Relaxed structures from a DFT study of interstitial Fe in BeO (P63mc)

They can include metastable forms and reference structures, such as a clean host or a free molecule. Learned potentials proposed many of the starting structures, and made any amorphous part.

A periodic cell (Be52FeO52, charge +2, net moment 4 μB), relaxed in HSE06 with forces of up to 0.22 eV/Å left:
105
Lattice="6.7271 6.991 0 -2.6908 9.3213 0 4.0363 2.3303 8.741" pbc="T T T"
Be 0.004 1.562 0.01
Be 1.352 3.887 0.009
Be 0.017 6.207 0.039
Be 2.689 6.223 0.01
Be 5.354 6.232 0.044
Be -1.342 8.568 0.037
Be 1.377 8.557 0.03
Be 2.699 10.886 0.024
Be 5.402 10.858 0.024
Be 1.334 13.225 0.001
Be 4.038 13.211 0.033
O 4.024 3.917 1.633
O 4.047 8.526 1.639
O -0.019 10.897 1.632
O 5.415 10.881 1.641
O 4.063 13.228 1.647
O 1.358 3.898 1.652
O 0.002 6.207 1.661
O 2.683 6.231 1.655
O 5.381 6.215 1.667
O 1.344 8.534 1.653
O -1.34 8.562 1.661
O 6.73 8.554 1.651
O 2.697 10.889 1.747
Be 1.263 10.073 2.118
Be 4.128 10.06 2.116
Be 2.696 3.126 2.18
Be 1.351 5.441 2.196
Be 4.022 5.464 2.194
Be -0.023 7.748 2.168
Be 2.694 7.772 2.155
Be 5.41 7.755 2.168
Be -1.356 10.115 2.19
Be 6.762 10.104 2.191
Be 5.389 12.427 2.193
Be 2.692 12.555 2.155
Be 4.048 14.78 2.199
O 2.721 3.115 3.841
O 4.004 5.506 3.848
O -0.054 7.709 3.828
O 5.431 7.721 3.825
O 8.038 7.78 3.844
O 1.101 9.972 3.768
O 4.292 9.963 3.768
O 6.796 10.104 3.847
O 5.372 12.407 3.849
O 2.693 12.742 3.774
O 4.065 14.801 3.847
O 1.348 5.45 3.852
O 2.683 7.818 3.852
Fe 2.701 10.873 4.05
Be 1.227 8.465 4.242
Be 4.147 8.459 4.244
Be 1.38 3.895 4.376
Be 4.018 3.972 4.378
Be 2.674 6.224 4.382
Be 5.397 6.2 4.371
Be 6.737 8.552 4.371
Be -0.086 10.893 4.374
Be 5.486 10.872 4.379
Be 6.713 13.176 4.378
Be 4.068 13.28 4.381
Be 5.369 15.558 4.376
Be 2.687 9.348 5.611
O 4.05 3.88 6.03
O 2.691 6.194 6.043
O 5.38 6.226 6.028
O 1.404 8.593 6.017
O 3.971 8.59 6.011
O 6.707 8.554 6.029
O 9.39 8.569 6.036
O 5.417 10.897 6.044
O 8.083 10.886 6.035
O 4.044 13.206 6.036
O 6.74 13.224 6.038
O 5.398 15.55 6.035
O 2.695 10.8 6.15
Be 2.689 3.138 6.575
Be 4.057 5.422 6.575
Be 5.428 7.743 6.582
Be 8.045 7.779 6.575
Be 6.762 10.102 6.576
Be 8.063 12.415 6.583
Be 2.7 12.476 6.588
Be 5.4 12.459 6.581
Be 6.683 14.743 6.589
Be 4.04 14.769 6.567
Be 2.694 7.61 6.682
Be 1.194 10.196 6.713
Be 4.19 10.187 6.71
O 4.045 5.441 8.21
O 6.731 5.45 8.201
O 2.698 7.764 8.234
O 5.376 7.777 8.201
O 8.066 7.782 8.211
O 6.735 10.104 8.214
O 9.426 10.103 8.215
O 2.696 12.433 8.211
O 5.396 12.442 8.234
O 8.073 12.437 8.236
O 6.738 14.768 8.218
O 4.062 10.105 8.262
O 8.053 17.101 8.261
Be 8.082 10.87 8.738
Be 4.032 13.227 8.74

A periodic cell (Be52FeO52, charge +1, net moment 3 μB), relaxed in HSE06 with forces of up to 0.25 eV/Å left:
105
Lattice="6.7271 6.991 0 -2.6908 9.3213 0 4.0363 2.3303 8.741" pbc="T T T"
Be 0.001 1.566 0.016
Be 1.352 3.89 0.006
Be 0.015 6.211 0.038
Be 2.689 6.223 0.007
Be -1.343 8.572 0.041
Be 1.381 8.559 0.034
Be -0.001 10.9 0.001
Be 2.698 10.884 0.027
Be 5.399 10.866 0.014
Be 1.341 13.222 0.002
Be 4.033 13.21 0.038
Be 5.352 6.232 0.051
O 1.36 3.896 1.648
O 4.031 3.906 1.634
O 2.684 6.218 1.648
O 1.346 8.53 1.646
O 4.046 8.522 1.627
O -0.025 10.903 1.623
O 5.421 10.889 1.626
O 0.004 6.206 1.661
O 5.379 6.212 1.674
O -1.341 8.56 1.669
O 6.725 8.555 1.657
O 2.698 10.882 1.7
O 4.058 13.217 1.653
Be 1.269 10.082 2.134
Be 4.123 10.07 2.128
Be 2.701 3.121 2.184
Be 1.351 5.437 2.195
Be 4.025 5.45 2.197
Be -0.015 7.751 2.177
Be 2.695 7.765 2.152
Be 5.4 7.757 2.176
Be -1.355 10.116 2.195
Be 6.756 10.107 2.192
Be 5.387 12.425 2.197
Be 2.693 12.507 2.183
Be 4.046 14.768 2.205
O 1.042 9.949 3.719
O 4.35 9.943 3.713
O 2.716 3.113 3.84
O 1.352 5.443 3.848
O 4.007 5.489 3.846
O -0.044 7.705 3.833
O 5.419 7.715 3.83
O 2.685 7.778 3.818
O 8.023 7.777 3.845
O 6.805 10.103 3.844
O 5.379 12.407 3.848
O 2.696 12.71 3.79
O 4.061 14.793 3.851
Fe 2.699 10.806 4.125
Be 1.252 8.492 4.24
Be 4.122 8.49 4.241
Be 1.382 3.891 4.374
Be 4.03 3.944 4.375
Be 2.681 6.224 4.371
Be 5.391 6.199 4.371
Be 6.727 8.55 4.369
Be -0.068 10.878 4.363
Be 5.467 10.86 4.365
Be 6.718 13.176 4.374
Be 4.058 13.257 4.379
Be 5.373 15.552 4.37
Be 2.689 9.432 5.575
O 4.048 3.886 6.035
O 2.692 6.211 6.039
O 5.379 6.229 6.03
O 1.41 8.606 6.023
O 3.97 8.604 6.018
O 6.705 8.556 6.03
O 9.395 8.568 6.04
O 5.409 10.899 6.045
O 8.085 10.889 6.035
O 4.043 13.211 6.04
O 6.743 13.229 6.036
O 5.4 15.552 6.031
O 2.693 10.836 6.26
Be 2.692 3.137 6.571
Be 4.052 5.429 6.569
Be 5.406 7.76 6.571
Be 8.05 7.782 6.57
Be 6.754 10.108 6.567
Be 8.069 12.424 6.574
Be 2.697 12.466 6.599
Be 5.399 12.462 6.574
Be 4.042 14.771 6.564
Be 6.703 14.759 6.578
Be 2.693 7.653 6.66
Be 1.215 10.21 6.727
Be 4.168 10.204 6.723
O 4.046 5.444 8.207
O 6.733 5.456 8.201
O 2.696 7.771 8.23
O 5.376 7.779 8.2
O 8.065 7.782 8.211
O 6.737 10.104 8.206
O 9.425 10.102 8.214
O 2.694 12.449 8.235
O 5.394 12.44 8.224
O 8.076 12.437 8.221
O 6.739 14.768 8.211
O 4.069 10.106 8.283
O 8.043 17.101 8.286
Be 8.082 10.873 8.737

A periodic cell (Be52FeO52, net moment 2 μB), relaxed in HSE06:
105
Lattice="6.7271 6.991 0 -2.6908 9.3213 0 4.0363 2.3303 8.741" pbc="T T T"
Be 0 1.564 0.021
Be 1.353 3.887 0.004
Be 0.021 6.212 0.05
Be -1.341 8.571 0.048
Be 1.38 8.562 0.034
Be 2.697 10.886 0.014
Be 5.404 10.866 0.015
Be 1.342 13.217 0.001
Be 4.031 13.206 0.048
Be 5.353 6.232 0.058
O 1.356 3.896 1.644
O 4.032 3.9 1.63
O 2.691 6.201 1.624
O 1.355 8.543 1.638
O 4.042 8.532 1.617
O -0.035 10.914 1.603
O 5.431 10.901 1.612
O 0.013 6.22 1.673
O 5.375 6.221 1.681
O -1.339 8.564 1.679
O 6.714 8.559 1.661
O 2.698 10.889 1.656
O 4.062 13.22 1.659
Be 2.696 7.748 2.137
Be 1.282 10.11 2.129
Be 4.108 10.099 2.124
Be 2.699 3.121 2.178
Be 1.355 5.438 2.193
Be 4.03 5.439 2.199
Be 0.004 7.773 2.2
Be 5.38 7.772 2.202
Be -1.358 10.122 2.2
Be 6.75 10.112 2.196
Be 5.395 12.434 2.197
Be 2.698 12.476 2.192
Be 4.043 14.771 2.214
O 2.685 7.675 3.749
O 0.987 10.023 3.669
O 4.397 10.023 3.666
O 2.706 3.125 3.833
O 1.351 5.431 3.844
O 4.021 5.455 3.845
O -0.001 7.746 3.847
O 5.365 7.746 3.847
O 7.99 7.787 3.849
O 6.813 10.113 3.847
O 5.403 12.441 3.845
O 2.705 12.652 3.765
O 4.06 14.794 3.855
Be 1.376 8.602 4.203
Be 3.994 8.603 4.205
Fe 2.693 10.694 4.212
Be 1.383 3.893 4.372
Be 4.056 3.905 4.358
Be 2.69 6.201 4.353
Be 5.378 6.219 4.365
Be 6.687 8.556 4.368
Be -0.09 10.894 4.352
Be 5.477 10.891 4.353
Be 4.042 13.236 4.362
Be 6.739 13.214 4.37
Be 5.391 15.557 4.367
Be 2.689 9.378 5.618
O 4.053 3.87 6.031
O 2.697 6.198 6.039
O 5.378 6.224 6.027
O 6.7 8.555 6.034
O 9.394 8.561 6.042
O 5.408 10.895 6.045
O 8.087 10.883 6.036
O 4.039 13.203 6.034
O 6.745 13.226 6.035
O 5.398 15.549 6.031
O 1.401 8.578 6.106
O 3.98 8.576 6.103
O 2.692 10.817 6.321
Be 2.696 3.126 6.567
Be 4.056 5.417 6.559
Be 5.386 7.762 6.568
Be 8.048 7.777 6.564
Be 6.75 10.104 6.565
Be 2.698 12.44 6.594
Be 8.071 12.422 6.568
Be 5.397 12.457 6.564
Be 4.04 14.767 6.551
Be 6.72 14.764 6.572
Be 2.695 7.638 6.685
Be 1.221 10.19 6.736
Be 4.162 10.187 6.729
O 4.047 5.438 8.202
O 6.732 5.455 8.191
O 5.378 7.77 8.207
O 8.07 7.779 8.208
O 6.737 10.101 8.205
O 9.426 10.101 8.215
O 2.689 12.45 8.238
O 5.389 12.441 8.214
O 8.081 12.436 8.213
O 6.734 14.769 8.214
O 2.699 7.765 8.255
O 4.074 10.105 8.299
O 8.038 17.101 8.307
Be 6.726 8.542 8.738
Be 8.082 10.875 8.735
Be 4.029 13.232 8.734

A periodic cell (Be52FeO52, charge -1, net moment 1 μB), relaxed in HSE06 with forces of up to 0.12 eV/Å left:
105
Lattice="6.7271 6.991 0 -2.6908 9.3213 0 4.0363 2.3303 8.741" pbc="T T T"
Be 1.362 8.542 0.011
Be 2.686 10.889 0.003
Be 4.023 13.249 0.06
O 4.944 6.431 1.465
O -0.798 8.873 1.511
Fe 4.11 15.695 1.517
O 1.347 3.928 1.638
O 4.052 3.929 1.639
O -0.031 6.218 1.642
O 2.593 6.22 1.638
O 1.462 8.531 1.646
O 4.031 8.637 1.643
O 6.768 8.644 1.604
O 2.659 10.837 1.647
O 5.415 10.845 1.64
O 0.084 11.034 1.643
O 4.01 12.88 1.706
Be 2.71 3.193 2.175
Be 1.309 5.464 2.176
Be 3.966 5.476 2.152
Be 0.066 7.795 2.167
Be 2.735 7.773 2.169
Be 5.338 7.809 2.174
Be 1.344 10.08 2.163
Be 4.031 10.126 2.179
Be 6.749 10.122 2.167
Be -1.214 10.232 2.176
Be 2.622 12.337 2.199
Be 5.417 12.344 2.192
Be 4.069 14.201 2.496
O 2.686 3.133 3.831
O 1.334 5.448 3.835
O 4.028 5.445 3.82
O 0.005 7.758 3.83
O 2.702 7.767 3.832
O 5.376 7.768 3.831
O 8.08 7.781 3.827
O 1.333 10.088 3.828
O 4.035 10.103 3.84
O 6.733 10.1 3.825
O 2.665 12.395 3.861
O 5.392 12.399 3.86
O 4.021 14.612 4.031
Be 6.726 8.542 4.342
Be 5.375 15.511 4.337
Be 1.338 3.898 4.359
Be 4.03 3.897 4.362
Be 2.687 6.222 4.361
Be 5.382 6.195 4.352
Be 1.343 8.538 4.358
Be 4.034 8.542 4.365
Be 2.673 10.85 4.376
Be -0.001 10.887 4.359
Be 5.391 10.855 4.375
Be 6.724 13.208 4.378
Be 4.032 13.1 4.487
O 4.037 3.905 5.995
O 2.683 6.226 6.012
O 5.374 6.224 6.015
O 1.338 8.545 6.004
O 4.025 8.545 6.007
O 6.713 8.552 5.99
O 9.406 8.565 5.992
O 2.681 10.869 6.016
O 5.386 10.869 6.016
O 8.059 10.894 5.997
O 6.72 13.213 6.027
O 5.386 15.539 6.002
O 4.047 13.163 6.075
Be 2.684 3.138 6.517
Be 4.034 5.455 6.545
Be 5.372 7.774 6.542
Be 8.054 7.768 6.514
Be 1.323 10.1 6.548
Be 4.037 10.092 6.542
Be 6.73 10.097 6.546
Be 4.036 14.763 6.539
Be 2.676 7.781 6.558
Be 2.678 12.432 6.551
Be 5.392 12.413 6.583
Be 8.068 12.443 6.551
Be 6.723 14.772 6.561
O 8.014 7.765 8.13
O 9.401 10.169 8.127
O 2.708 12.497 8.145
O 4.034 5.468 8.178
O 6.727 5.467 8.185
O 2.674 7.787 8.204
O 5.36 7.782 8.184
O 4.065 10.089 8.159
O 6.74 10.106 8.189
O 5.388 12.429 8.216
O 8.067 12.458 8.194
O 6.715 14.77 8.21
O 8.014 17.086 8.152
Be 4.043 3.897 8.711
Be 5.377 6.236 8.722
Be 4.014 8.561 8.73
Be 6.702 8.553 8.73
Be 9.311 8.613 8.658
Be 8.074 10.905 8.736
Be 2.784 10.956 8.721
Be 4.048 13.245 8.735
Be 9.42 13.221 8.73
Be 5.38 15.564 8.72

A periodic cell (Be52FeO52, charge -2), relaxed in HSE06 with forces of up to 0.14 eV/Å left:
105
Lattice="6.7271 6.991 0 -2.6908 9.3213 0 4.0363 2.3303 8.741" pbc="T T T"
Be 3.926 8.707 0.005
Be 1.518 12.464 0.188
Fe 1.889 10.471 0.779
O 2.677 6.239 1.648
O 5.373 6.224 1.64
O 5.38 10.875 1.638
O 4.028 13.207 1.629
O 1.35 3.897 1.654
O 4.009 3.893 1.7
O -0.013 6.205 1.653
O -1.369 8.544 1.654
O 1.295 8.532 1.706
O 4.026 8.542 1.664
O 6.686 8.557 1.656
O -0.116 10.861 1.785
Be 4.028 5.434 2.138
Be 2.653 12.369 2.146
Be 2.684 3.103 2.219
Be 1.348 5.448 2.171
Be -0.037 7.751 2.186
Be 2.673 7.788 2.18
Be 5.356 7.766 2.172
Be -1.423 10.095 2.216
Be 4.026 10.08 2.22
Be 6.729 10.105 2.176
Be 5.357 12.421 2.171
Be 4.009 14.758 2.166
O 2.659 10.81 2.416
Be 1.142 10.033 2.489
O 1.345 5.452 3.825
O 4.031 5.465 3.816
O -0.028 7.754 3.844
O 2.688 7.793 3.825
O 5.377 7.757 3.831
O 6.752 10.103 3.816
O 5.37 12.427 3.82
O 4.032 14.78 3.812
O 2.687 3.121 3.87
O 8.018 7.775 3.866
O 4.144 10.039 3.921
O 2.681 12.539 3.919
O 1.193 10.048 4.034
Be 2.699 10.896 4.163
Be 2.711 6.241 4.328
Be 1.35 3.89 4.356
Be 4.035 3.92 4.391
Be 5.379 6.219 4.356
Be 1.335 8.516 4.407
Be 4.056 8.538 4.394
Be 6.7 8.553 4.377
Be 5.407 10.861 4.367
Be 4.017 13.239 4.366
Be 6.709 13.2 4.354
Be 5.354 15.554 4.37
Be -0.075 10.901 4.457
O 2.74 6.252 5.948
O 4.02 3.923 6.041
O 5.395 6.236 6.006
O 4.053 8.541 6.033
O 1.403 8.558 5.993
O 6.715 8.567 6.008
O 2.708 10.903 6.013
O 5.402 10.861 5.97
O 8.07 10.887 5.985
O 6.733 13.221 6
O 4.029 13.255 5.976
O 5.381 15.573 5.99
O 9.405 8.588 6.064
Be 8.137 12.444 6.44
Be 2.719 7.781 6.544
Be 1.37 10.144 6.535
Be 4.03 10.117 6.532
Be 6.725 10.116 6.544
Be 2.691 12.445 6.54
Be 5.341 12.414 6.48
Be 6.75 14.839 6.457
Be 2.679 3.146 6.598
Be 4.062 5.463 6.553
Be 5.399 7.782 6.563
Be 8.069 7.802 6.619
Be 4.057 14.784 6.552
O 5.046 12.218 7.969
O 8.322 12.474 8.003
O 6.892 14.971 7.992
O 6.728 5.431 8.168
O 4.111 5.477 8.206
O 2.733 7.786 8.197
O 5.404 7.781 8.207
O 8.071 7.926 8.172
O 3.998 10.041 8.206
O 6.699 10.13 8.175
O 9.393 10.173 8.222
O 2.62 12.456 8.211
O 8.094 17.165 8.195
Be 7.186 13.475 8.445
Be 4.009 3.91 8.735
Be 5.459 6.232 8.735
Be 4.054 8.54 8.736
Be 6.768 8.567 8.72
Be 9.377 8.595 8.709
Be 2.688 10.913 8.725
Be 5.342 10.853 8.659
Be 4.025 13.208 8.681
Be 9.522 13.231 8.719
Be 8.119 15.641 8.707

A periodic cell (Be52FeO52, charge -3, net moment 1 μB), relaxed in HSE06 with forces of up to 0.14 eV/Å left:
105
Lattice="6.7271 6.991 0 -2.6908 9.3213 0 4.0363 2.3303 8.741" pbc="T T T"
Be -0.002 6.221 0.007
Be 1.363 8.554 0.022
Be 4.033 8.579 0.022
Be -0.007 10.897 0.023
Be 2.692 10.903 0.024
Be 5.398 10.883 0
Be 2.671 6.244 0.065
Be 4.039 13.24 0.06
O 4.616 6.592 1.308
O -1.082 8.68 1.543
Fe 3.769 15.618 1.485
O 3.996 3.849 1.597
O 1.338 3.93 1.641
O 2.381 6.349 1.597
O 6.767 8.672 1.602
O -0.079 6.219 1.658
O 1.363 8.606 1.654
O 3.978 8.729 1.651
O 5.424 10.841 1.654
O -0.007 10.934 1.669
O 2.641 10.889 1.665
O 4.104 12.87 1.677
Be 2.695 7.783 2.147
Be 2.677 3.157 2.165
Be 4.553 5.293 2.178
Be 1.299 5.48 2.177
Be 0.034 7.785 2.163
Be 5.329 7.809 2.179
Be -1.387 10.1 2.203
Be 1.317 10.124 2.178
Be 6.757 10.126 2.173
Be 4.017 10.173 2.201
Be 5.439 12.335 2.218
Be 2.646 12.431 2.19
Be 3.837 14.156 2.542
Be 5.6 6.194 3.663
O 2.702 3.129 3.832
O 1.343 5.45 3.845
O 4.032 5.456 3.822
O 0.044 7.761 3.832
O 2.702 7.792 3.831
O 1.344 10.105 3.843
O 6.755 10.103 3.837
O 8.09 7.766 3.862
O 5.358 7.861 3.854
O 4.038 10.129 3.861
O 2.699 12.4 3.885
O 5.428 12.37 3.885
O 4.201 14.573 4.072
Be 2.739 6.227 4.317
Be 1.359 3.907 4.352
Be 4.067 3.948 4.353
Be 1.365 8.543 4.356
Be 4.036 8.548 4.378
Be 6.721 8.541 4.356
Be 5.411 10.845 4.389
Be 0.006 10.895 4.363
Be 2.688 10.869 4.383
Be 6.747 13.205 4.381
Be 5.428 15.503 4.386
Be 4.08 13.097 4.51
O 4.057 3.905 5.995
O 2.697 6.23 6.008
O 1.356 8.542 6.004
O 4.03 8.555 6.024
O 6.727 8.564 5.998
O 9.428 8.566 6.003
O 2.702 10.872 6.018
O 5.399 10.867 6.033
O 8.07 10.904 5.989
O 6.734 13.214 6.036
O 5.422 15.534 6.029
O 5.41 6.223 6.148
O 4.06 13.147 6.102
Be 2.701 3.156 6.5
Be 4.083 5.477 6.533
Be 8.056 7.763 6.508
Be 1.357 10.095 6.546
Be 4.024 14.773 6.545
Be 5.388 7.739 6.551
Be 2.701 7.77 6.56
Be 4.051 10.089 6.561
Be 6.747 10.099 6.558
Be 2.686 12.432 6.559
Be 5.405 12.416 6.599
Be 8.094 12.451 6.554
Be 6.744 14.773 6.572
O 8 7.731 8.091
O 9.393 10.202 8.086
O 8.133 17.059 8.135
O 6.736 5.43 8.211
O 4.029 5.452 8.195
O 2.698 7.771 8.2
O 5.361 7.789 8.198
O 4.077 10.101 8.181
O 6.74 10.134 8.186
O 5.394 12.44 8.228
O 2.704 12.463 8.164
O 8.067 12.473 8.2
O 6.735 14.775 8.208
Be 9.221 8.654 8.641
Be 4.028 3.88 8.731
Be 5.379 6.236 8.71
Be 2.729 10.914 8.703
Be 5.37 15.552 8.719

A periodic cell (Be52FeO52, charge -4), relaxed in HSE06 with forces of up to 0.22 eV/Å left:
105
Lattice="6.7271 6.991 0 -2.6908 9.3213 0 4.0363 2.3303 8.741" pbc="T T T"
Be 1.397 3.894 0
Be 0.028 6.204 -0.001
Be 5.321 10.939 0.049
Be 4.065 13.165 0.026
Be 3.426 9.059 0.11
Be 1.473 12.436 0.133
Fe 1.695 10.326 0.789
O 5.382 6.255 1.649
O 4.001 8.602 1.641
O 1.42 3.887 1.661
O 0.026 6.215 1.659
O 2.708 6.246 1.654
O -1.345 8.579 1.665
O 6.723 8.564 1.662
O 5.521 10.89 1.71
O 1.382 13.182 1.65
O 4.106 13.313 1.701
O 1.292 8.525 1.822
Be 3.867 10.313 1.753
Be 2.782 12.206 1.785
O -0.046 10.861 1.855
Be 4.074 5.412 2.114
Be 5.332 7.833 2.121
Be 2.76 3.098 2.231
Be 1.382 5.446 2.164
Be -0.031 7.752 2.203
Be 2.698 7.82 2.204
Be -1.386 10.114 2.213
Be 6.781 10.1 2.195
Be 5.384 12.427 2.184
Be 4.025 14.809 2.187
O 2.531 10.791 2.458
Be 1.133 9.994 2.602
O 1.365 5.444 3.816
O 4.046 5.453 3.802
O 2.7 7.782 3.85
O 5.37 7.782 3.819
O 6.775 10.093 3.833
O 5.388 12.433 3.832
O 4.032 14.811 3.833
O 2.715 3.119 3.881
O -0.033 7.746 3.861
O 8.025 7.78 3.875
O 4.097 10.077 4.028
O 2.697 12.51 4.019
O 1.183 10.019 4.123
Be 2.721 10.904 4.115
Be 2.731 6.231 4.33
Be 5.371 6.24 4.346
Be 5.387 10.85 4.346
Be 4.01 13.238 4.348
Be 6.719 13.192 4.341
Be 1.371 3.878 4.361
Be 4.071 3.904 4.4
Be 1.342 8.493 4.445
Be 4.052 8.579 4.385
Be 6.699 8.552 4.374
Be 5.359 15.56 4.376
Be -0.065 10.898 4.49
O 2.744 6.24 5.942
O 4.024 3.934 6.048
O 5.388 6.242 6.002
O 1.404 8.52 6.025
O 4.062 8.53 6.045
O 6.716 8.553 6.008
O 5.425 10.857 5.958
O 8.082 10.864 5.969
O 6.742 13.21 5.956
O 4.038 13.276 5.962
O 5.378 15.575 5.984
O 9.402 8.573 6.082
O 2.691 10.892 6.103
Be 5.368 12.425 6.408
Be 8.129 12.426 6.43
Be 4.026 10.114 6.505
Be 6.744 10.11 6.525
Be 2.682 12.436 6.52
Be 4.051 14.794 6.517
Be 6.744 14.8 6.468
Be 2.699 3.134 6.641
Be 4.046 5.461 6.585
Be 2.73 7.765 6.56
Be 5.397 7.781 6.571
Be 8.077 7.799 6.633
Be 1.369 10.114 6.59
O 5.022 12.228 7.869
O 8.295 12.421 7.941
O 6.814 14.957 7.979
O 6.711 5.428 8.134
O 6.659 10.122 8.141
O 4.095 5.483 8.219
O 2.77 7.791 8.179
O 5.42 7.779 8.215
O 8.069 7.933 8.179
O 4.001 10.039 8.215
O 9.531 10.079 8.19
O 2.637 12.454 8.215
O 8.103 17.095 8.233
Be 5.318 10.863 8.54
Be 3.997 13.193 8.509
Be 4.001 3.912 8.726
Be 6.785 8.591 8.727
Be 9.407 8.594 8.703
Be 2.675 10.892 8.727
Be 7.225 13.492 8.703

A periodic cell (Be52FeO52, charge +5, net moment 3 μB), relaxed in HSE06 with forces of up to 0.10 eV/Å left:
105
Lattice="6.7271 6.991 0 -2.6908 9.3213 0 4.0363 2.3303 8.741" pbc="T T T"
Be 1.35 3.89 0.008
Be -0.003 6.207 0
Be 2.679 6.222 0.003
Be 1.353 8.546 0.011
Be 2.692 10.869 0.022
Be 5.372 10.88 0.004
Be 1.343 13.192 0.013
Be 3.998 8.574 0.065
Be 0.04 10.888 0.086
Be 4.037 13.158 0.073
Fe 6.726 6.991 0.758
O -0.008 6.225 1.645
O 2.703 6.217 1.648
O 1.346 3.871 1.668
O 4.041 3.893 1.707
O 1.326 8.546 1.673
O 4.03 8.551 1.689
O 0.01 10.878 1.749
O 2.685 10.875 1.722
O 5.393 10.865 1.651
O 4.026 13.188 1.718
O 5.472 6.268 1.791
O 6.726 8.428 1.796
O -1.45 8.6 1.799
Be 2.681 3.129 2.192
Be 1.343 5.449 2.176
Be 3.966 5.428 2.191
Be 0.073 7.707 2.206
Be 2.679 7.762 2.195
Be 1.36 10.075 2.194
Be 4.056 10.105 2.197
Be 6.726 10.188 2.199
Be 2.686 12.416 2.163
Be 5.408 12.411 2.201
Be 5.25 7.842 2.386
Be -1.243 10.155 2.396
Be 4.033 14.618 2.386
O 1.343 5.448 3.824
O 4.045 5.46 3.834
O -0.017 7.757 3.829
O 2.684 7.766 3.832
O 6.729 10.089 3.819
O 5.403 12.416 3.841
O 5.365 7.775 3.925
O 4.055 10.087 3.854
O 4.041 14.74 3.927
O 2.695 3.118 3.951
O 8.08 7.772 3.951
O 1.345 10.093 3.977
O 2.692 12.423 4.028
Be 4.025 3.955 4.246
Be 2.745 10.825 4.229
Be 1.276 3.938 4.347
Be -0.026 10.872 4.33
Be 2.665 6.233 4.368
Be 5.39 6.226 4.425
Be 1.336 8.446 4.355
Be 4.007 8.529 4.412
Be 6.697 8.572 4.424
Be 5.403 10.877 4.377
Be 4.153 13.219 4.405
Be 6.733 13.193 4.396
Be 5.395 15.503 4.432
Be 2.733 12.442 5.891
O 2.666 6.241 6.009
O 5.404 6.225 6.039
O 1.324 8.512 6.014
O 4.023 8.518 6.031
O 6.697 8.564 6.038
Be 1.354 10.035 6.009
O 5.419 10.878 6.015
O 8.053 10.899 6.008
O 4.065 13.192 6.039
O 6.724 13.204 6.049
O 5.37 15.493 6.048
Be 2.644 3.155 6.066
O 4.041 3.91 6.135
O 9.41 8.545 6.135
O 2.707 10.858 6.143
Be 4.026 5.642 6.514
Be 7.888 7.658 6.523
Be 4.212 10.002 6.51
Be 2.671 7.774 6.584
Be 5.372 7.769 6.589
Be 6.739 10.11 6.588
Be 5.406 12.418 6.595
Be 8.06 12.453 6.58
Be 4.028 14.728 6.603
Be 6.714 14.731 6.599
Be 4.061 3.987 7.82
Be 9.333 8.485 7.83
Be 2.787 10.836 7.818
O 4.033 5.49 8.141
O 8.031 7.732 8.147
O 4.088 10.079 8.139
O 2.666 7.793 8.227
O 5.38 7.766 8.224
O 6.759 10.106 8.229
O 8.078 12.415 8.234
O 6.716 5.401 8.252
O 9.516 10.045 8.307
O 5.364 12.429 8.253
O 6.735 14.771 8.255
O 8.076 17.193 8.325
O 2.603 12.375 8.35

A periodic cell (Be52FeO52, charge +2), relaxed in HSE06 with forces of up to 0.15 eV/Å left:
105
Lattice="6.7271 6.991 0 -2.6908 9.3213 0 4.0363 2.3303 8.741" pbc="T T T"
O 3.929 8.611 1.606
O 0.1 10.949 1.606
O 2.689 10.884 1.643
O 4.04 13.094 1.602
O 1.354 3.891 1.657
O 4.054 3.921 1.653
O -0.008 6.218 1.655
O 2.688 6.233 1.656
O 5.377 6.227 1.655
O -1.35 8.547 1.652
O 1.31 8.558 1.651
O 6.733 8.554 1.658
O 5.394 10.855 1.652
Be 4.036 14.525 2.008
Be 5.159 7.907 2.061
Be -1.128 10.238 2.055
Be 2.72 3.169 2.188
Be 1.344 5.447 2.187
Be 3.997 5.44 2.209
Be 0.023 7.747 2.207
Be 2.628 7.778 2.186
Be 1.39 10.103 2.187
Be 6.739 10.144 2.208
Be 4.016 10.151 2.186
Be 2.663 12.401 2.187
Be 5.41 12.387 2.186
Fe 6.726 6.998 2.786
O 2.695 3.118 3.835
O 1.345 5.446 3.834
O 4.026 5.444 3.849
O 0.005 7.769 3.846
O 2.684 7.78 3.831
O 5.364 7.788 3.845
O 8.089 7.787 3.847
O 1.347 10.108 3.836
O 4.03 10.11 3.832
O 6.73 10.118 3.848
O 2.687 12.436 3.834
O 5.378 12.432 3.83
O 4.033 14.753 3.861
Be 1.356 3.909 4.383
Be 4.033 3.885 4.385
Be 2.672 6.227 4.38
Be 1.352 8.556 4.383
Be 3.985 8.583 4.39
Be 0.048 10.912 4.391
Be 2.689 10.886 4.381
Be 5.371 10.89 4.381
Be 4.035 13.163 4.386
Be 6.731 13.196 4.377
Be 5.3 6.176 4.465
Be 6.727 8.65 4.462
Be 5.458 15.493 4.461
O 4.035 3.893 6.03
O 2.692 6.223 6.019
O 5.371 6.223 6.045
O 1.345 8.553 6.024
O 4.037 8.556 6.017
O 6.726 8.559 6.041
O 9.419 8.556 6.026
O 2.687 10.886 6.028
O 5.376 10.882 6.017
O 8.071 10.885 6.025
O 4.035 13.216 6.019
O 6.725 13.213 6.013
O 5.386 15.547 6.04
Be 1.348 10.101 6.549
Be 2.692 12.439 6.549
Be 5.388 12.433 6.547
Be 8.071 12.445 6.546
Be 2.685 3.123 6.551
Be 4.02 5.443 6.573
Be 2.695 7.771 6.55
Be 5.371 7.783 6.578
Be 8.076 7.783 6.571
Be 4.036 10.108 6.554
Be 6.719 10.123 6.566
Be 4.035 14.767 6.566
Be 6.735 14.755 6.562
O 4.038 5.438 8.218
O 6.732 5.46 8.199
O 2.701 7.763 8.194
O 5.38 7.778 8.214
O 8.075 7.786 8.214
O 4.026 10.105 8.208
O 6.71 10.108 8.2
O 9.408 10.114 8.219
O 2.7 12.442 8.219
O 5.388 12.433 8.191
O 8.071 12.447 8.192
O 6.72 14.76 8.195
O 8.07 17.087 8.221
Be 4.037 3.896 8.689
Be 5.384 6.228 8.74
Be 4.034 8.548 8.737
Be 6.718 8.559 8.739
Be 9.411 8.557 8.684
Be 2.695 10.881 8.679
Be 5.368 10.886 8.73
Be 8.029 10.909 8.683
Be 4.077 13.239 8.683
Be 6.726 13.212 8.725
Be 9.419 13.206 8.732
Be 8.075 15.492 8.678
Be 5.387 15.552 8.733
